Calculated properties

GLLB-SC gives ilmenite-type calcium stannate ((0001)-plane biaxial strain: -1.5%) an electron effective mass m* of 0.46 m_e.
r2SCAN+D3(BJ) predicts that GaB3N3P [Imm2] (remark: doubtful: it relaxed to a cell whose proportions differ from the given one's by over 8%) has a formation energy of -0.37 eV atom⁻¹.
PBEsol gives MgTiZnGa [Pmmm] a volume of 15.8 Å³/atom.
PBEsol+DMFT gives Cs2CuTlF6 [Fm-3m] (lattice parameters set to Rb2CuTlF6 values) a largest lasting magnetic moment of any d shell in the paramagnetic regime of 0.785 Bohr magnetons and a maximum short-time (τ = 0) d-shell moment of 0.988 Bohr magnetons.
LDA gives HfAuSiAs [P4/nmm] a N(E) within ~0.2 eV of E_F of 0.206 states/eV per atom.
r2SCAN gives Sb2Ir2O7 [Fd-3m] a volume of 12.0 Å³/atom.
AM05 predicts that SrPdSb3 [I4mm] has a volume of 27.0 Å³/atom.
r2SCAN+D3(BJ) predicts that C10H4As2S2 [P21/c] has a density ρ of 2.086 g/cm^3, an average nearest-neighbour interatomic distance of 1.322 Å, a lattice parameter along the a axis of 3.960 Å, a unit cell dimension b of 9.585 Å, a lattice parameter c of 14.18 Å and a conventional unit-cell parameter β of 90.80 degrees.
TASK predicts that Cu2InO4 [I41/a] has a calculated band gap of 0.00 eV.
PBEsol predicts that KLiNb2Se6 [R3] has a Voigt–Reuss–Hill shear modulus of 7.59 GPa, a modulus of elasticity (Hill average) of 20.08 GPa, an elastic stiffness c11 of 53.46 GPa, an elastic stiffness c12 of 13.64 GPa and an elastic stiffness c13 of 7.57 GPa.
r2SCAN gives ScTi2VO6 [R3] (R3 chemical order, 100% hetero-pairs) a lattice parameter along the a axis of 5.161 Å, a lattice parameter c of 14.03 Å, a density ρ of 4.427 g/cm^3 and an average nearest-neighbour interatomic distance of 1.982 Å.
r2SCAN gives Pb2MgSi2O7 [P-421m] an electron effective mass m* of 0.39 m_e.
r2SCAN+rVV10 gives PtTiMoS6 [P3m1] a density ρ of 5.201 g/cm^3, an average nearest-neighbour interatomic distance of 2.410 Å, a lattice parameter along the a axis of 3.407 Å, a lattice parameter c of 16.88 Å and an avg. NN distance at the Ti site (6 neighbors) of 2.420 Å.
r2SCAN+rVV10 gives Pd4In [Imma] a formation energy of -0.35 eV atom⁻¹.
HSE06+D3 predicts that pentaerythritol (C5H12O4) (at 2 GPa) has a lattice parameter along the a axis of 5.944 Å, a lattice parameter c of 8.031 Å, a density ρ of 1.594 g/cm^3, an average nearest-neighbour interatomic distance of 1.071 Å, a smallest first-neighbour distance of oxygen of 0.986 Å and a maximum distance from O to its first-shell neighbors of 0.986 Å. In experiments on C5H12O4 (I-4) at ambient pressure, a = 6.087, c = 8.496 Å (15 K, diffraction).
PBEsol gives HfTaTi2O8 [C2/m] (+4.5% biaxial strain in the (001) plane, other dimensions held) a N(E) within ~0.4 eV of E_F of 0.496 states/eV per atom, a spin polarization near the Fermi level of 59.77 %, a max. atomic spin moment m_s of 0.417 Bohr magnetons, a strain energy of 67.85 meV per atom and a direction-averaged in-plane stress σ_ip (positive for tension) of 20.02 GPa.